Simulation summary

Cu₂CoRhO₄ [No. 12]
functional: DFT-r2SCAN
magnetic moment: 0.00 μB per atom

KYO₂ [No. 166]
functional: r2SCAN+rVV10
volume: 15.8 Å³ per atom

Ga₃BO₆ [No. 62]
functional: G0W0 from r2SCAN (with r2SCAN's spin-orbit coupling added)
theoretical least direct gap by G0W0 with spin-orbit coupling: 5.85 eV
theoretical excess of the least direct gap over the band gap by G0W0 with spin-orbit coupling: 0.10 eV

KCu₂VSe₄ [No. 40]
functional: DFT-r2SCAN
density: 4.46 g/cm³
energy above competing phases: -4 meV/atom
cohesive energy: 3.75 eV/atom

TiTaN₃ [No. 161]
functional: DFT-r2SCAN
density: 8.17 g/cm³
cohesive energy: 6.74 eV/atom

SrLuPd [P-62m]
functional: DFT-r2SCAN
share of sunlight that a flat surface absorbs: 45 %
plasmonic quality −ε1/ε2 at 633 nm: 0.39
reflectance at 633 nm: 57 %
transmittance of daylight through a film 10 nm thick: 38 %

Bi2O3 [Iba2]
functional: r2SCAN+rVV10
volume: 17.0 Å³ per atom
measured: Bi2O3 (P-421c): volume 16.88 Å³/atom (diffraction)

WTe₂I [No. 59]
functional: r2SCAN+rVV10
magnetic moment: 0.00 μB per atom

TiOI [Pmmn]
functional: rev-vdW-DF2
density: 5.10 g/cm³
energy above competing phases: 70 meV/atom
states at Fermi level: 0.44 per eV per atom

CaNi₂Ge₂ [No. 139]
functional: DFT-r2SCAN
spin polarisation of the current, negative for the minority spin: 0.0 %
lowest plasma frequency of any direction: 5.28 eV
highest plasma frequency of any direction: 5.28 eV
resistivity times mean free path: 9.9 10⁻¹⁶ Ω m²
resistivity times mean free path, along the best axis: 9.2 10⁻¹⁶ Ω m²
resistivity times mean free path, along the worst axis: 11.7 10⁻¹⁶ Ω m²

Sc₄NCl₆ [No. 55]
functional: r2SCAN+rVV10
width of the clear window above the lowest plasmon: 0.00 eV
width of the hyperbolic range of photon energy: 1.17 eV
chroma C*: 36
lightness L*: 64
redness a*: -18
yellowness b*: 31

Li₂Ni₁₂P₇ [No. 174]
functional: DFT-r2SCAN
mean ε2 of the transitions between bands from 800 to 2500 nm: 39.6
mean absorption of a small sphere in water from 700 to 1350 nm: 6.2 μm² per μm³
mean absorption of a small sphere in water from 400 to 700 nm: 20.3 μm² per μm³

Li₃Sn₂Cl₇ [No. 1]
functional: TASK
theoretical excess of the least direct gap over the band gap in TASK: 0.07 eV

Ba₂FeNbO₆ (BFN) [No. 123]
functional: DFT-r2SCAN
volume: 13.4 Å³ per atom

CaPtN [No. 131]
functional: r2SCAN+rVV10, for the best-conducting or the mean polarisation
energy of the lowest plasmon for the best-conducting or the mean polarisation: 13.09 eV

LaSbN₂ [No. 15]
functional: DFT-HSE06
theoretical band gap: 1.19 eV

KNaTl₂Cl₆ [No. 146]
functional: r2SCAN+rVV10
volume: 27.6 Å³ per atom

Yb₄MgRh₆Sb₆ [No. 229]
functional: DFT-r2SCAN
remark: the magnetic order is undecided
largest atomic moment: 0.25 μB
magnetisation: 0.03 T
size of the spin polarisation at Fermi level: 82 %
lead of parallel spins over the best other order: 1 meV per magnetic atom

LaSbS [No. 139]
functional: DFT-PBEsol
magnetic moment: 0.00 μB per atom

SrAcPt₂Sb₂ [No. 164]
functional: DFT-PBEsol
phonon-limited resistivity at 300 K along the best direction: 18.87 μΩ cm
ratio of the highest to the lowest resistivity by direction: 58.07
phonon-limited resistivity at 77 K by Ziman's formula: 5.99 μΩ cm
rise of the phonon-limited resistivity with temperature at 300 K: 0.344 % per K
Drude lifetime of the electrons at 300 K: 14.9 fs
plasma energy in PBEsol: 3.42 eV

Nb2CN [R-3m]
functional: linear response in r2SCAN
electron-phonon coupling λ in r2SCAN: 0.79

PO₂ [No. 43]
functional: DFT-HSE06
static dielectric constant: 6.6

K₂NaBP₂ [No. 12]
functional: DFT-r2SCAN
electronic permittivity by r2SCAN: 4.14

HBO₂ (metaboric acid) [No. 5]
functional: r2SCAN+D4
volume: 6.8 Å³ per atom
measured: HBO2 (P21/c): volume 8.87 Å³/atom (diffraction)